compound	space group	case	method	computed smallest direct gap [eV]	lab value
monoclinic HfO2	-	-4.5% equibiaxial strain in (010)	DFT-HSE06	5.905	unstrained HfO2 (monoclinic, P21/c): smallest direct gap = 5.61 eV (powder, 300 K, diffuse reflectance)
Cs2LiLaI6	Fm-3m	-	SCAN	3.574	-